Formula; Space group; Theory; Result; measured
MnCuAs; Pnma; PBE; "maximum local moment m_max 3.55 Bohr magnetons; magnetisation μ0M 0.00 T; magnitude of the spin polarisation of the Fermi-level density of states 0.0 %; energy gain of the FM state over the most stable alternative spin configuration -191 meV per magnetic atom"; ordered moment = 4.3 μB (for Mn, give or take 0.2, at 6 K, by neutron diffraction, on a single crystal of Cu₀.₉₈Mn₀.₉₆As)
NiMn2PN4; Cm; r²SCAN; "maximum local moment m_max 3.25 Bohr magnetons; magnetisation μ0M 0.00 T"; -
Mn5SiB2; I4/mcm; PBE; "maximum local moment m_max 1.59 Bohr magnetons; magnetisation μ0M 1.12 T; magnitude of the spin polarisation of the Fermi-level density of states 36 %; energy gain of the FM state over the most stable alternative spin configuration 38 meV per magnetic atom"; saturation moment per atom = 0.7662 μB (polycrystal, 5 K, SQUID magnetometry)
Mn2UO6; P-31m; r2SCAN+U; "maximum local moment m_max 3.63 Bohr magnetons; magnetisation μ0M 0.91 T; magnitude of the spin polarisation of the Fermi-level density of states 100 %; energy gain of the FM state over the most stable alternative spin configuration 12.8 meV per magnetic atom"; -